Computed values

* Sr2HfRuO6 [#12], +1% biaxial strain in the (100) plane: DFT (PBEsol) longest O–X distance (X = first-shell neighbor) 2.064 angstrom, strain component in the direction normal to (100) -0.489 %
* GeY3SbS7 [P3m1], on the lattice of GeBi3SbS7: vdW-DF-cx calculated band gap E<sub>g</sub> 1.15 eV
* LiNbO<sub>3</sub> (LN) [P4mm, tetragonal], shear strain of +1.12% between the [001] and [110] directions: DFT (PBEsol) energy relative to the unstrained structure 0.177 meV per atom, τ<sub>shear</sub> 0.423 GPa
* CaGe<sub>2</sub> (calcium digermanide) [P-3m1, trigonal]: revTPSS energy relative to the R-3m phase 10.80 meV per atom
* GaN (gallium(III) nitride), +1.5% equibiaxial strain in (0001): PBE+D3(BJ) direction-averaged hole mass m<sub>h</sub> (harmonic mean) 0.350 m_0, energy relative to the unstrained structure 6.308 meV per atom, average of the two in-plane principal stresses (tension taken as positive) 5.444 GPa [observed: unstrained GaN (P63mc): hole mass = 0.6 m_e (density-of-states)]
* GaAl<sub>5</sub>As<sub>6</sub> [Pmm2, orthorhombic]: DFT (PBEsol) volume 22.9 Å3/atom
* rhombohedral bismuth [R-3m, rhombohedral]: DFT (r2SCAN) volume 36.7 Å3/atom [observed: volume = 35.38 Å³/atom (diffraction)]
* Hf<sub>3</sub>Ge<sub>3</sub>N<sub>8</sub> [R3, rhombohedral]: PET-MAD-S 1.6 (machine-learned potential) K<sub>0</sub> 157 GPa
* HfCrC [P3m1, trigonal], with the lattice vectors of HfMoC: DFT (r2SCAN) D(E) averaged from about 0.2 eV below to about 0.2 eV above E<sub>F</sub> 0.393 states/eV per atom, average Fermi velocity 2.877 10⁵ m/s, spin polarisation of the electronic states near the Fermi level -45.49 %, maximum atom-resolved spin moment 2.382 Bohr magnetons
* PbSiPSb [R3m, rhombohedral]: rev-vdW-DF2 mass density 5.025 g/cm3, ⟨d<sub>NN</sub>⟩ 2.451 angstrom, a 4.071 angstrom, c lattice constant 26.80 angstrom, P-site bond distance averaged over the first neighbor shell 2.222 angstrom
* ZrSe<sub>2</sub> (zirconium diselenide) [P6<sub>3</sub>/mmc, hexagonal]: SCAN (remark: doubtful: it includes the strain energy of another functional's geometry) energy relative to the Pca21 phase 33.22 meV per atom
* ordered Ba<sub>0.5</sub>Ca<sub>0.5</sub>NbO<sub>3</sub> [P4/mmm, tetragonal]: DFT (PBE) volume 13.7 Å3/atom
* PbGe3 [R3m]: PET-OMAD-S (machine-learned potential) K<sub>0</sub> 48 GPa
* Ti<sub>2</sub>Si<sub>3</sub>C<sub>5</sub> [R3m, rhombohedral]: SevenNet-l3i5+D3(BJ) (machine-learned potential) wavenumber of the lowest-lying optical phonon at the Brillouin zone centre (negative if imaginary) 54.43 cm⁻¹
* ordered Ba<sub>0.5</sub>Sr<sub>0.5</sub>HfPt<sub>2</sub>Bi<sub>2</sub> [R3m, rhombohedral]: DFT (PBEsol) calculated band gap E<sub>g</sub> 0.00 eV
* TaNb [P4/nmm], -2% biaxial strain in the (001) plane: DFT (PBEsol) calculated band gap E<sub>g</sub> 0.00 eV
* Zn<sub>6</sub>SSe<sub>4</sub>Te [P3m1, trigonal]: DFT (r2SCAN) calculated band gap E<sub>g</sub> 0.92 eV
* ordered Sr<sub>0.5</sub>Ca<sub>0.5</sub>ZrO<sub>3</sub> [P4/mmm, tetragonal]: SevenNet-l3i5+D3(BJ) (machine-learned potential) volume 14.4 Å3/atom
* rock-salt niobium(IV) carbide: DFT-LDA K<sub>0</sub> 337 GPa [observed: bulk modulus = 300 GPa (ultrasonic)]
* Sn3Si [P3m1], -2.25% uniaxial strain along [0001]: DFT (PBEsol) volume 30.3 Å3/atom
* NbPI [P-6m2, hexagonal], 2 GPa: rev-vdW-DF2 a 3.487 angstrom, c lattice constant 12.53 angstrom, mass density 6.314 g/cm3, ⟨d<sub>NN</sub>⟩ 2.672 angstrom, shortest I nearest-neighbour distance 2.828 angstrom, longest I–X distance (X = first-shell neighbor) 2.828 angstrom
* Ti<sub>2</sub>NbC<sub>2</sub>N [I4mm, tetragonal], uniaxial ε_[100] = -4.5%, ε<sub>⊥</sub> = 0: DFT (PBEsol) D(E) averaged from about 0.2 eV below to about 0.2 eV above E<sub>F</sub> 0.317 states/eV per atom, energy relative to the unstrained structure 39.72 meV per atom, longitudinal stress in uniaxial tension (+) or compression (−) -28.99 GPa
* TaNbO5 [Pmc21], +1.5% uniaxial strain along [010], other dimensions held: DFT (PBE) (remark: doubtful) direction-averaged hole mass m<sub>h</sub> (harmonic mean) 5.186 m_0
* Cd2SSe [P3m1], +1.5% biaxial strain in the (11-20) plane: MACE-MPA-0+D3(BJ) (machine-learned potential) volume 27.4 Å3/atom
* TiNbSi<sub>4</sub> [F222, orthorhombic]: MACE-MPA-0 (machine-learned potential) wavenumber of the lowest-lying optical phonon at the Brillouin zone centre (negative if imaginary) 183.4 cm⁻¹
* CdZn<sub>2</sub>PSb [P4mm, tetragonal]: DFT (PBE) D(E) averaged from about 0.2 eV below to about 0.2 eV above E<sub>F</sub> 0.365 states/eV per atom
* EuCo<sub>2</sub>Al<sub>9</sub> [P6/mmm, hexagonal], 10 GPa: DFT (PBE) net magnetic moment μ 0.58 μ_B/atom
* Tl<sub>3</sub>AsS<sub>3</sub> [R3m, rhombohedral], +1% equibiaxial strain in (11-20): GW (G0W0 from PBE) calculated minimum direct band gap 1.379 eV
* ordered Cd<sub>0.75</sub>Zn<sub>0.25</sub>S<sub>0.5</sub>Se<sub>0.5</sub> [R3m, rhombohedral], +3% biaxial strain in (11-20), no Poisson relaxation: DFT (PBEsol) direction-averaged hole mass m<sub>h</sub> (harmonic mean) 0.167 m_0, energy relative to the unstrained structure 16.48 meV per atom, average of the two in-plane principal stresses (tension taken as positive) 3.550 GPa
* CaMgCd<sub>2</sub>Cl<sub>8</sub> [P2/m, monoclinic], shear strain of +2.25% between the [010] and [100] directions: PBEsol+D3(BJ) (remark: doubtful) direction-averaged hole mass m<sub>h</sub> (harmonic mean) 1.559 m_0
* rutile tungsten dioxide [P4<sub>2</sub>/mnm, tetragonal]: DFT (r2SCAN) wavenumber of the lowest-lying optical phonon at the Brillouin zone centre (negative if imaginary) 131.8 cm⁻¹
* AgBiO2 [R-3m]: DFT (PBEsol) K<sub>0</sub> 98 GPa